DFT results

crystal & symmetry & method & V/N [Å^3/atom] & expt. \\
\hline
Ba$_2$YNiPO$_3$ & P4/nmm & r2SCAN & 19 & - \\
NiPt$_2$ & I4/mmm & r2SCAN & 14 & - \\
tetragonal CaTiO3 & I4/mcm & HSE06 & 11 & volume = 11.76 Å³/atom (298 K, diffraction) \\
CaPbAl$_4$O$_8$ & Imm2 & r2SCAN & 13 & - \\
Mg$_2$Ir$_5$GaB$_2$ & P4/mbm & r2SCAN & 13 & - \\
Y$_3$InN$_2$ & P6$_3$/mmc & HSE06 & 19 & - \\
SrPd2Tl2 & Pnma & r2SCAN & 24 & - \\
Y$_2$MgGe$_2$ & P4/mbm & PBEsol & 22 & - \\